First-principles data

Compound; Space group; Case; Theory; Remark; Calculated band gap [eV]; experimental value
tetragonal PdCuAsO; P4/nmm; -; HISS; -; 0.00; -
β-Sn; I41/amd; +0.8% biaxial strain in the (100) plane; DFT (LDA); -; 0.00; unstrained Sn (I41/amd): band gap 0 eV (a metal, no gap)
tetragonal Zr4PtNi; P4/mmm; -; hybrid DFT (HSE06); -; 0.00; -
trigonal Ta2TiSi2C5; P3m1; -4.5% biaxial strain in the (11-20) plane, other dimensions held; DFT (r2SCAN); -; 0.00; -
cubic perovskite SrFeO3; Pm-3m; +3% biaxial strain in the (110) plane, other dimensions held; r2SCAN+rVV10; -; 0.00; SrFeO3 (Pm-3m): band gap 0.0 eV (film, ellipsometry)
alpha-CdP2; -; +1.2% biaxial strain in the (001) plane; hybrid DFT (HSE06); -; 2.11; unstrained CdP2 (phase not stated): band gap 1.93 eV (approximate)
tetragonal ordered Mg0.5Cd0.25Zn0.25O; I-42m; +2.4% biaxial strain in the (001) plane; hybrid DFT (HSE06); -; 3.00; -
trigonal MgZn2SeTe2; P3m1; +3.6% uniaxial strain along [0001]; hybrid DFT (HSE06); -; 1.39; -
monoclinic YInSe3; P21/m; -; DFT (r2SCAN); -; 1.75; -
LaSH; P-6m2; -; DFT (LDA); -; 1.82; -
cubic Ti2WNi; Fm-3m; -; HSEsol+SOC; -; 0.00; -
monoclinic AlBN2; Cm; -1.5% biaxial strain in the (001) plane; rev-vdW-DF2; -; 2.89; -
hcp Cd; P63/mmc; -; DFT (LDA); -; 0.00; band gap 0 eV (a metal, no gap)
monoclinic ordered AlP0.5As0.5; P21/m; on the lattice of Ga2PAs; evGW0@r2SCAN; -; 0.87; -
tetragonal MnAg3S4; I-42m; -; hybrid DFT (HSE06); -; 0.00; -
Rb3ClI2; P-3m1; on the lattice of Cs3ClI2; hybrid DFT (HSE06); -; 4.50; -
trigonal Hf2SnO6; P-31m; -; hybrid DFT (HSE06); -; 4.26; -
rhombohedral ordered RhBiSe0.75S0.25; R3; -0.8% uniaxial strain along [11-20]; DFT-PBEsol; -; 0.21; -
Cd4Hg3S6Se; R3m; -; HISS+SOC; -; 0.91; -
tetragonal ordered Ba0.5Sr0.5Mo0.5W0.5O4; I-4m2; -; PBE0; -; 6.39; -
LaZnAsN; R3m; -; HSEsol+SOC; -; 0.00; -
tetragonal GdVO4; P4/nbm; -1% uniaxial strain along [110]; MGGAC; -; 2.68; -
rhombohedral RbIrS2; R-3m; on the lattice of CsIrS2; SOGGA; -; 1.05; -
WIr5; Cmmm; -; hybrid DFT (HSE06); -; 0.00; -
monoclinic RbCdClBr2; P21/m; -1.5% biaxial strain in the (001) plane; HISS; -; 4.82; -
monoclinic Zr3TaSi4; Pm; -; hybrid DFT (HSE06); -; 0.00; -
cubic Ga4N3P; P-43m; on the lattice of Al4N3P; DFT (LDA); -; 0.00; -
pyrite-type RuTe2; -; -; hybrid DFT (HSE06); -; 0.75; band gap 0.39 eV (single crystal, optical absorption)
tetragonal BeCN2; I-4m2; -1% uniaxial strain along [001]; hybrid DFT (HSE06); -; 5.06; -
cubic CaScZn4; F-43m; on the lattice of CaYZn4; DFT (LDA); -; 0.00; -
tetragonal Ag2CuSbS4; I-42m; -; DFT (r2SCAN); doubtful: the gap is so narrow that the bands may be crossed or inverted; 0.04; -
open-framework Si (Si24); Cmcm; +1.6% uniaxial strain along [010]; BEEF-vdW; -; 0.70; unstrained Si (Si24, Cmcm): band gap 1.35 eV (quasi-direct)